Computed values

Q: What does GGA-PBE give for NbTiSi2 in Pmmm?
A: The V/N is 15.3 A^3/atom.

Q: What does GGA-PBEsol give for Sn3HfO8 in P2?
A: The V/N is 12.0 A^3/atom.

Q: What does PET-OMat-S+D3(BJ) (machine-learned potential) give for monoclinic gallia (-1% strain applied along the [010] axis)?
A: The V/N is 10.7 A^3/atom.
Experimentally, unstrained Ga2O3 (C2/m) has a volume of 10.44 Å³/atom (273 K, diffraction).

Task: estimate the MACE-MPA-0 (machine-learned potential) result for GdYV2O8 in I-4m2.
Answer: V/N 14.1 A^3/atom

Task: estimate the r²SCAN result for silicon-II (-2.4% strain applied along the [110] axis).
Answer: V/N 15.0 A^3/atom
As measured, unstrained Si (Fd-3m) has a volume of 20.02 Å³/atom (diffraction).

Q: What does PBE+D3(BJ) give for InGaNAs in I2_12_12_1?
A: The V/N is 19.3 A^3/atom.

Q: What does MACE-MPA-0 (machine-learned potential) give for Pb2HfTiO6 in P4mm (started as Cm)?
A: The V/N is 14.0 A^3/atom.

Q: What does PET-OMat-S (machine-learned potential) give for CsZr2P2 in I4/mmm?
A: The V/N is 31.2 A^3/atom.

Q: What does SevenNet-0 (machine-learned potential) give for BaZnSbF in P4/nmm?
A: The V/N is 24.5 A^3/atom.
In experiments on it, the volume is 24.08 Å³/atom (293 K, diffraction).

Q: What does PBE+D3(BJ) give for Mo2S3Se in P3m1?
A: The V/N is 17.8 A^3/atom.

Task: estimate the r²SCAN result for B2 TiZn in Pm-3m.
Answer: V/N 15.2 A^3/atom

Q: What does GFN1-xTB (tight binding) give for WMoS2Se2 in Pm (-1.5% biaxial strain in the (001) plane) (remark: doubtful: it relaxed to a cell whose proportions differ from the given one's by over 8%)?
A: The V/N is 17.4 A^3/atom.

Task: estimate the GGA-PBEsol result for Ca2ZrTiO6 in P4/mmm.
Answer: V/N 12.6 A^3/atom

Task: estimate the GGA-PBE result for Cs3Cl2Br in Immm.
Answer: V/N 46.4 A^3/atom

Task: estimate the GGA-PBEsol result for Mg4GaSb in R-3m.
Answer: V/N 24.0 A^3/atom

Q: What does rigid-ion Morse (force field) give for Mg2TiGeO6 in R3 (at 10 GPa)?
A: The V/N is 9.7 A^3/atom.

Task: estimate the PET-MAD-S 1.6 (machine-learned potential) result for HgZrNSb in P3m1 (remark: doubtful: it relaxed to a cell whose proportions differ from the given one's by over 8%).
Answer: V/N 24.9 A^3/atom

Task: estimate the GGA-PBE result for InTe (indium monotelluride) in Pm-3m.
Answer: V/N 28.9 A^3/atom
As measured, InTe (Fm-3m) has a volume of 29.22 Å³/atom (diffraction).

Q: What does GGA-PBEsol give for Ga3AlO6 in Cm (ε_biax = -1.5% in the (001) plane)?
A: The V/N is 10.0 A^3/atom.

Task: estimate the GFN1-xTB (tight binding) result for SnGe in P3m1 (-2.4% strain applied along the [0001] axis).
Answer: V/N 28.4 A^3/atom

Task: estimate the GGA-PBE result for ZrTi3N4 in Cmmm.
Answer: V/N 10.3 A^3/atom

Task: estimate the LDA result for Hg2SnSe4 in I-4.
Answer: V/N 26.7 A^3/atom
Measurements on it find a volume of 27.55 Å³/atom (diffraction).

Task: estimate the GGA-PBEsol result for HfZr3O8 in Pm-3m.
Answer: V/N 10.7 A^3/atom

Q: What does SevenNet-0 (machine-learned potential) give for MgNb2O6 (magnesium niobate) in P-42_1m?
A: The V/N is 12.1 A^3/atom.
In the lab, MgNb2O6 (Pbcn) shows a volume of 11.31 Å³/atom (diffraction).